Formula, Space group, Case, Method, Remark, Atomic volume [Å³/atom], experiment
Ag5PS4Cl2, Amm2, +2% uniaxial strain along [001], PET-OMAD-S (machine-learned potential), -, 21, unstrained Ag5PS4Cl2 (Amm2): volume = 21.53 Å³/atom (diffraction)
Pb₁₈Fe₆Tb₅, F4̄3m, -, PBE, -, 25, -
Cu₂PF, R3̄m, under 2 GPa, PBEsol, -, 12, -
MoCo, P4/mmm, -, LDA, -, 12, -
ordered NbAs₀.₅P₀.₅, Cc, under biaxial strain of -1.6% in the (001) plane, MACE-MPA-0 (machine-learned potential), -, 16, -
MgCdF4, Cmmm, -3% biaxial strain in the (010) plane, PBE, -, 13, -
CoMnLa₂Si₂, P4̄m2, under biaxial strain of +2% in the (001) plane, SevenNet-0 (machine-learned potential), -, 21, -
BiInIr, F4̄3m, -, r²SCAN, -, 23, -
Al₂CuNi, P4/mmm, under biaxial strain of +1.5% in the (001) plane, PBEsol, -, 12, -
In3P2As, I-4m2, -, PET-OMat-S (machine-learned potential), -, 27, -
S, P3121, -, PBE, doubtful: it relaxed to a cell whose proportions differ from the given one's by over 8%, 33, S (Fddd): volume = 25.52 Å³/atom (diffraction)
AuBe5-type Cu₅Lu, -, under biaxial strain of -2% in the (001) plane, PBEsol, -, 13, -